First-principles data

* KInS2 in C2/c, on the r2SCAN+rVV10 structure: CAM-B3LYP theoretical lowest direct bandgap 5.92 eV
* monoclinic KCu₃S₂ in C2/m, #12, on the r2SCAN structure: CAM-B3LYP theoretical lowest direct bandgap 4.36 eV; vs measured: band gap 1.46 eV (powder, UV-vis absorption)
* orthorhombic Ba₃Ho₂P₄S₁₆ in Pbcn, #60, on the r2SCAN structure: DD-r²SCANH (remark: 4f levels left out) theoretical lowest direct bandgap 4.11 eV
* Na2ZnGe2Se6 in I4/mcm, on the r2SCAN+rVV10 structure: HISS theoretical lowest direct bandgap 2.76 eV
* monoclinic Na₂In₂SiS₆ in Cc, #9, on the r2SCAN structure: QSGW with the vertex theoretical lowest direct bandgap 4.50 eV; vs measured: band gap 3.27 eV (monoclinic)
* cubic Mg₃Al₂Si₃O₁₂ in Ia3̄d, #230, on the r2SCAN structure: CAM-B3LYP theoretical lowest direct bandgap 10.51 eV; vs measured: band gap 8.7 eV (pyrope, 300 K, normal-incidence specular reflectance)
* tetragonal CsAuCl3 perovskite in I4/mmm, on the r2SCAN+rVV10 structure: r²SCAN0 theoretical lowest direct bandgap 1.66 eV
* alpha-BiTaO₄: optB86b-vdW theoretical lowest direct bandgap 3.03 eV; vs measured: BiTaO4 (P-1): band gap 3.06 eV (powder, UV-vis diffuse reflectance)